First-principles data

TaNbGe in Fmmm, +2% uniaxial deformation along [001] | HSE06 | density of states within about 0.2 eV of the Fermi energy: 0.493 states/eV per atom | strain energy: 5.501 meV/atom | uniaxial stress (tension positive): 5.427 GPa
CuAgB2S2Se2 in C2, biaxially strained by +1.6% in the (010) plane, cell otherwise fixed | LDA+U | calculated bandgap: 1.73 eV
Nb2WMo in P4/mmm | PBEsol | elastic stiffness constant C13: 158.1 GPa | elastic stiffness constant C33: 403.5 GPa | elastic stiffness constant C44: 65.62 GPa | isotropically averaged Drude plasma energy: 8.116 eV | intraband plasma energy for polarisation parallel to the basal plane: 8.144 eV | c-axis unscreened plasma energy: 8.059 eV
SrMgPt2Al in I-4m2 | r²SCAN | formation energy from the elements: -0.96 eV/atom
4H-Cu in P63/mmc | PBEsol (remark: doubtful) | mean Fermi speed: 9.795 10⁵ m/s
Ca2AuN in R-3m | HSE06 | formation energy from the elements: -0.72 eV/atom
MgPtPd2 in P4/mmm, +1% equibiaxial strain in (001) | r²SCAN | volume: 15.3 Å³/atom
NbPdSi in I4mm | SevenNet-l3i5 (machine-learned potential) | elastic stiffness constant C44: 52.32 GPa | polycrystalline Poisson's ratio ν (Hill average): 0.440 | longitudinal wave speed c_L in a polycrystal: 5.052 km s⁻¹ | shear sound speed (polycrystalline): 1.654 km s⁻¹ | Debye temperature (elastic): 223.3 K
CuO in P42/mmc | HSE06 | volume: 10.9 Å³/atom; vs measured: CuO (C2/c): volume 10.13 Å³/atom (diffraction)
AuSnSb2 in Cmmm | LDA | lowest optical-branch frequency at the BZ center (negative for an imaginary mode): 63.92 1/cm
NaAgSe in P63/mmc | r²SCAN (remark: doubtful: the gap is so narrow that the bands may be inverted) | hole eff. mass (directional harmonic avg.): 0.082 mₑ
CsCa2TaO5 in Immm | HSE06 (remark: doubtful) | hole eff. mass (directional harmonic avg.): 1.728 mₑ